First-principles data

[r2SCAN+rVV10] AgPbI3 in R-3: V/N = 37 Å³ per atom
[DFT-r2SCAN] orthorhombic PaIrIn in Pnma, orthorhombic, NSP calculation: V/N = 21 Å³ per atom
[r2SCAN+D4] SiI3 in R-3: V/N = 42 Å³ per atom [experimental value: volume 40.90 Å³/atom (173 K, diffraction)]
[DFT-r2SCAN] MgZn in Pm-3m: V/N = 17 Å³ per atom
[DFT-PBE] monoclinic LiNd₂IrO₆ in P2₁/c, monoclinic: V/N = 12 Å³ per atom [experimental value: volume 12.01 Å³/atom (diffraction)]
[DFT-r2SCAN] orthorhombic NiPd₃ in Pnma, orthorhombic: V/N = 14 Å³ per atom
[r2SCAN+rVV10] α-PtO₂ in P3̄m1, trigonal: V/N = 11 Å³ per atom
[DFT-r2SCAN] Y2Pt3Si2 in Pbam: V/N = 18 Å³ per atom
[DFT-HSE06] tetragonal CaYAlO₄ in I4mm, tetragonal: V/N = 11 Å³ per atom
[r2SCAN+U] orthorhombic RbFeF₅ in Immm, orthorhombic: V/N = 15 Å³ per atom
[r2SCAN+U] Rh2O3(II)-type Ga₂O₃, NSP calculation: V/N = 9 Å³ per atom [experimental value: Ga2O3 (C2/m): volume 10.44 Å³/atom (273 K, diffraction)]
[DFT-r2SCAN] rhombohedral Ta₄GeB₄C in R3m, rhombohedral: V/N = 11 Å³ per atom
[DFT-r2SCAN] orthorhombic SrAl₂ThO₆ in Pmma, orthorhombic: V/N = 11 Å³ per atom
[DFT-r2SCAN] Li4Sn5Bi3 in R3m: V/N = 27 Å³ per atom
[r2SCAN+rVV10] KAg3Se2 in C2/m: V/N = 23 Å³ per atom [experimental value: volume 23.98 Å³/atom (diffraction)]
[PBE+D3] triclinic (S₂Cl₂)(POCl₃) in P1, triclinic: V/N = 28 Å³ per atom
[DFT-r2SCAN] orthorhombic KCuHfTe₃ in Cmcm, orthorhombic: V/N = 30 Å³ per atom
[DFT-r2SCAN] orthorhombic EuPtSi in Pnma, orthorhombic: V/N = 20 Å³ per atom
[r2SCAN+rVV10] triclinic AgCoF₆ in P1̄, triclinic: V/N = 13 Å³ per atom
[DFT-PBE] monoclinic LiGaSeS in P2₁/c, monoclinic: V/N = 23 Å³ per atom
[r2SCANh] cubic Si₃P₂S₆ in I4̄3m, cubic: V/N = 23 Å³ per atom
[DFT-r2SCAN] tetragonal Ir₂MnAl in P4/mmm, tetragonal: V/N = 14 Å³ per atom
[DFT-PBE] monoclinic CuS₆ in C2, monoclinic: V/N = 37 Å³ per atom
[DFT-r2SCAN] trigonal CaEu₂Te₃ in P3̄m1, trigonal: V/N = 34 Å³ per atom
[DFT-HSE06] orthorhombic BaNiS₂ in I2₁2₁2₁, orthorhombic: V/N = 24 Å³ per atom [experimental value: BaNiS2 (P4/nmm): volume 21.82 Å³/atom (diffraction)]
[DFT-r2SCAN] monoclinic Ba₇NiIn₂ in C2, monoclinic, NSP calculation: V/N = 51 Å³ per atom
[DFT-PBE] monoclinic CuZnMn₃O₈ in Cm, monoclinic: V/N = 10 Å³ per atom
[DFT-r2SCAN] TlAsTeO6 in P-31c: V/N = 15 Å³ per atom
[HSEsol] triclinic Ba₃Ge₇S₁₇ in P1, triclinic: V/N = 25 Å³ per atom
[DFT-r2SCAN] tetragonal Ce₂MgNi₂ in P4/mbm, tetragonal: V/N = 20 Å³ per atom
[DFT-r2SCAN] tetragonal CaCdUF₈ in I4̄m2, tetragonal: V/N = 15 Å³ per atom
[DFT-HSE06] cubic CsRbNi₂F₆ in Fm3̄m, cubic: V/N = 14 Å³ per atom